{"formula": "monoclinic Ca2InN", "sg": "P21/m", "case": "point defect S(N), 1 in every 8 substituted", "xc": "DFT (r2SCAN)", "ΔE_sub [eV]": -2.39}
{"formula": "orthorhombic TaNb2N3", "sg": "Amm2", "case": "point defect W(Ta), 1 in every 5 substituted", "xc": "DFT (r2SCAN)", "length of lattice vector a [Å]": 2.876, "b lattice parameter [Å]": 2.944, "c lattice constant [Å]": 15.30, "mean dopant-site bond length (CN = 6) [Å]": 2.202, "atomic volume change ΔΩ/Ω_0 [%]": -0.475}
{"formula": "Ge6SiC", "sg": "P3m1", "xc": "DFT (PBE)", "density of states within about 0.4 eV of the Fermi energy [states/eV per atom]": 0.099}
{"formula": "rhombohedral elemental antimony", "case": "(0001) face, 7.4-Å-thick slab", "xc": "DFT (PBEsol)", "surface energy per unit area [J/m²]": 0.27}
{"formula": "cubic elemental sodium", "sg": "Pm-3n", "case": "(001) face, 7.5-Å-thick slab", "xc": "DFT (PBE)", "density of states within about 0.2 eV of the Fermi energy [states/eV per atom]": 0.431}
{"formula": "orthorhombic RuIrO4", "sg": "Cmmm", "case": "(010) face, 9.5-Å-thick slab", "xc": "DFT (LDA)", "vacuum work function [eV]": 6.00}
{"formula": "K4ICl3", "sg": "Pm-3m", "xc": "DFT (PBEsol)", "directionally averaged hole effective mass (harmonic mean) [mₑ]": 1.231, "modulus of rigidity (Hill average) [GPa]": 8.43, "Hill Young's modulus E_H [GPa]": 21.49, "Γ-point frequency of the computational cell's topmost phonon branch [cm-1]": 177.4, "enthalpy of mixing ΔH_mix from the Fm-3m end members KI and KCl [meV atom⁻¹]": 44.85, "Poisson's ratio (Voigt–Reuss–Hill average)": 0.274}
{"formula": "Al2PAs", "sg": "R3m", "case": "neutral As-on-Al antisite (next to 1 As and 3 P), 28-atom cell", "xc": "DFT (PBE)", "average nearest-neighbor outward relaxation at the defect site [Å]": 0.139, "largest displacement of a host atom [Å]": 0.157}
{"formula": "trigonal ordered ScIn0.5Ga0.5O3", "sg": "P-3m1", "case": "(10-10) face, 8.7-Å-thick slab", "xc": "DFT (PBEsol)", "valence band maximum below the vacuum level [eV]": 5.92}
{"formula": "tetragonal ordered Al0.2Sc0.8N", "sg": "I4/m", "case": "(100) face, 13.9-Å-thick slab", "xc": "hybrid DFT (HSE06)", "calculated direct gap E_g,dir [eV]": 1.866}
{"formula": "Hf2S3Se", "sg": "P3m1", "case": "P substituting for S (site 3 of 3), 1 in 12", "xc": "PBE+D3(BJ)", "remark": "doubtful", "total spin moment per cell [μB]": 0.202, "maximum local spin moment [μB]": 0.034}
{"formula": "2H-WSSe", "case": "freestanding sheet, 1-layer slab", "experimental value": "WSSe (P3m1): optical gap = 1.89 eV (film, 1 layer, 4 K, reflectance contrast and photoluminescence)", "xc": "PBE+D3(BJ)", "calculated bandgap [eV]": 1.79}
{"formula": "β-bismuth(I) iodide", "case": "point defect As(Bi) (3-fold site), 1 in every 12 substituted", "experimental value": "BiI (C2/m): band gap = 0.14 eV (ARPES on cleaved)", "xc": "PBEsol+D3(BJ)", "calculated max. energy gap near E_F [eV]": 0.692, "calculated HOMO-LUMO gap [eV]": 0.692}
{"formula": "CoPd", "sg": "R-3m", "case": "(11-20) surface, 9.4 Å film", "xc": "DFT (PBE)", "vacuum work function [eV]": 4.42}
{"formula": "4H-ZnS", "sg": "P63mc", "case": "(11-20) surface, 9.5 Å film", "experimental value": "ZnS (phase not stated): ionisation energy = 7.5 eV (photothreshold)", "xc": "DFT (PBEsol)", "valence band maximum below the vacuum level [eV]": 6.12}
{"formula": "ZrSnS2Se2", "sg": "P2/m", "case": "sheet, 1 layer", "xc": "PET-OMat-S (machine-learned potential)", "remark": "doubtful: it includes the strain energy of another functional's geometry", "ΔH_f [eV/atom]": -0.87}
{"formula": "rhombohedral ordered CoGe0.25Si0.75", "sg": "R3", "case": "point defect Zn(Co) (next to 6 Co, 1 Ge and 6 Si), 1 in every 16 substituted", "xc": "DFT (PBEsol)", "ΔE_sub [eV]": 2.35}
{"formula": "orthorhombic ditantalum pentoxide", "sg": "Cmmm", "case": "(010) face, 19.5-Å-thick slab", "experimental value": "bulk Ta2O5 (Amm2): band gap = 4.0 eV (powder, diffuse reflectance)", "xc": "PW91", "calculated direct gap E_g,dir [eV]": 1.973}
{"formula": "ScIn3", "case": "(111)-cut slab, thickness ~13 Å, Mg replacing the outermost In atoms", "xc": "DFT (PBE)", "vacuum work function [eV]": 3.78}
{"formula": "rhombohedral LiMg2Mn3O8", "sg": "R3m", "xc": "DFT (PBE)", "density of states within about 0.4 eV of the Fermi energy [states/eV per atom]": 0.228, "spin polarisation in the vicinity of the Fermi level [%]": -77.50, "maximum local spin moment [μB]": 2.446}
{"formula": "hexagonal lithium borocarbide", "sg": "P63/mmc", "case": "point defect Ag(Li), 1 in every 18 substituted", "xc": "DFT (PBEsol)", "remark": "doubtful: it includes the strain energy of another functional's geometry", "ΔE_sub [eV]": 2.82}
{"formula": "orthorhombic PdNiSi2", "sg": "Pmm2", "xc": "DFT (r2SCAN)", "length of lattice vector a [Å]": 3.223, "b lattice parameter [Å]": 3.259, "c lattice constant [Å]": 4.887, "density [g cm⁻³]": 7.157, "average nearest-neighbour interatomic distance [Å]": 2.354, "shortest nearest-neighbor distance [Å]": 2.295}
{"formula": "Cd2HgSTe2", "sg": "Imm2", "case": "(010) surface, 8.9 Å film", "xc": "DFT (LDA)", "calculated direct gap E_g,dir [eV]": 0.930}
{"formula": "cubic Mn3Ga", "sg": "Fm-3m", "case": "(110) face, 4.0-Å-thick slab", "xc": "SevenNet-0 (machine-learned potential)", "remark": "not the ground state", "surface energy per unit area [J/m²]": 1.67}
{"formula": "M-YTaO4", "sg": "C2/c", "xc": "DFT (r2SCAN)", "static relative permittivity": 18.7}
{"formula": "trigonal Li2HfN2", "sg": "P-3m1", "case": "(10-11) face, 7.5-Å-thick slab", "xc": "PET-OMat-S (machine-learned potential)", "surface energy per unit area [J/m²]": 2.00}
{"formula": "cubic ScAg2Al", "sg": "Fm-3m", "xc": "MACE-MPA-0 (machine-learned potential)", "ΔH_f [eV/atom]": -0.33}
{"formula": "orthorhombic WCuAl4", "sg": "Cmme", "case": "point defect Fe(Cu), 1 in every 6 substituted", "xc": "DFT (PBEsol)", "length of lattice vector a [Å]": 5.309, "b lattice parameter [Å]": 8.804, "c lattice constant [Å]": 8.654, "mean dopant-site bond length (CN = 10) [Å]": 2.533, "atomic volume change ΔΩ/Ω_0 [%]": 2.502}
{"formula": "monoclinic BAl4As3Sb2", "sg": "Cm", "xc": "DFT (PBEsol)", "average volume per atom [Å³/atom]": 23.6}
{"formula": "tetragonal TlS", "sg": "I4/mcm", "experimental value": "formation enthalpy = -52.72 kJ/mol (298 K)", "xc": "optB86b-vdW", "remark": "doubtful: it includes the strain energy of another functional's geometry", "ΔH_f [eV/atom]": -0.32}
{"formula": "InGa3Sb4", "sg": "P-4m2", "case": "neutral In interstitial, 32-atom cell, from the pure elements", "xc": "revPBE+D3(BJ)", "remark": "doubtful: it includes the strain energy of another functional's geometry", "defect formation enthalpy ΔH_f [eV]": 1.52}
{"formula": "monoclinic ordered In0.5Al0.5P0.25As0.75", "sg": "Cm", "case": "(010) face, 4.1-Å-thick slab", "xc": "HSE06@PBE", "valence band maximum below the vacuum level [eV]": 5.85}